DFT results

Q: What does DFT-PBEsol give for O6Si2Zr (space group C222, no. 21) (-4.5% biaxial strain parallel to (100))?
A: The calculated smallest direct gap is 5.155 eV.

Task: estimate the DFT-PBE result for Cs2AgSbBr6 (space group Fm-3m) (on the lattice of Cs2AgSbI6).
Answer: calculated smallest direct gap 1.785 eV

Q: What does HSE03 give for InGa2P3 (indium gallium phosphide) (space group I-4m2, no. 119)?
A: The calculated smallest direct gap is 1.948 eV.

Task: estimate the HSE06@PBE result for spinel zinc indate (space group Fd-3m, no. 227) (ε = +2.4% along [001], all other strain components zero).
Answer: calculated smallest direct gap 2.494 eV

Task: estimate the DFT-r2SCAN result for K2AgSbS4 (space group Fddd).
Answer: calculated smallest direct gap 2.170 eV

Q: What does GW (G0W0 from PBE) give for BInN2 (space group P-4m2, no. 115) (+1.5% [110] uniaxial strain)?
A: The calculated smallest direct gap is 1.322 eV.

Q: What does HSE06@PBE give for Ba3SrNb2O9 (barium strontium niobium oxide) (space group P63/mmc, no. 194) (-1.5% biaxial strain parallel to (0001))?
A: The calculated smallest direct gap is 5.408 eV.

Q: What does r²SCAN+D3(BJ) give for Cd2SeTe (space group Cm, no. 8) (-1.5% [010] uniaxial strain)?
A: The calculated smallest direct gap is 0.856 eV.

Task: estimate the DFT-PBEsol result for HfO6Si2 (space group C222, no. 21) (-1.6% biaxial strain parallel to (100)).
Answer: calculated smallest direct gap 5.258 eV

Q: What does HSE06@PBE give for ZrRuN2 (space group R-3m) (-1.5% uniaxial strain along [11-20])?
A: The calculated smallest direct gap is 1.859 eV.

Task: estimate the r²SCAN+rVV10 result for zinc silicon nitride (space group R3m, no. 160) (-1.5% biaxial strain parallel to (10-10)).
Answer: calculated smallest direct gap 1.153 eV

Task: estimate the HSE06@PBE result for Ge4SSe3 (space group Pm, no. 6) ((001) in-plane biaxial strain of -3%, no out-of-plane cell relaxation).
Answer: calculated smallest direct gap 1.005 eV

Q: What does DFT-PBE give for CFKO3Sr (space group P-6m2, no. 187) (+3% biaxial strain parallel to (11-20))?
A: The calculated smallest direct gap is 3.921 eV.
As measured, unstrained CFKO3Sr (P-6m2) has an optical gap of 6.36 eV (single crystal, UV transmission cut-off wavelength).

Task: estimate the DFT (LDA) result for Ba2F2GaO4Sc (space group I4/mmm, no. 139) (+0.5% biaxial strain parallel to (110)).
Answer: calculated smallest direct gap 3.460 eV

Q: What does PBE0@PBE give for In2Si2O7 (space group C2/m) (on the lattice of In2Ge2O7)?
A: The calculated smallest direct gap is 4.398 eV.

Q: What does DFT-r2SCAN give for bismuth oxybromide (space group Pnma, no. 62) ((001) in-plane biaxial strain of +2.25%, no out-of-plane cell relaxation)?
A: The calculated smallest direct gap is 3.283 eV.
When unstrained BiOBr (P4/nmm) is measured, the smallest direct gap is 3.0 eV (293 K, optical absorption).

Q: What does HSE06@PBE give for Se7TeW4 (space group P3m1, no. 156) (-2.4% biaxial strain parallel to (0001))?
A: The calculated smallest direct gap is 1.650 eV.

Q: What does HSE06@PBE give for InGaAl2P4 (indium gallium aluminum phosphide) (space group Cm, no. 8)?
A: The calculated smallest direct gap is 2.346 eV.

Q: What does DFT-PBEsol give for GeO6Si2 (space group C2, no. 5) (+0.5% biaxial strain parallel to (001))?
A: The calculated smallest direct gap is 4.839 eV.

Q: What does PBE0 give for MgScS2I (space group I-4m2) (+1.5% biaxial strain in the (001) plane)?
A: The calculated smallest direct gap is 3.869 eV.

Task: estimate the HSE06@PBE result for potassium lutetium sulfide (space group R-3m, no. 166).
Answer: calculated smallest direct gap 4.346 eV

Q: What does DFT-PBEsol give for an atomically thin sheet of tin monoxide?
A: The calculated smallest direct gap is 3.216 eV.

Q: What does PBE+D3(BJ) give for InGa2AlSe4 (indium gallium aluminum selenide) (space group P3m1, no. 156)?
A: The calculated smallest direct gap is 0.884 eV.

Q: What does HSE06@PBE give for brownmillerite-type In2O5Sr2?
A: The calculated smallest direct gap is 2.193 eV.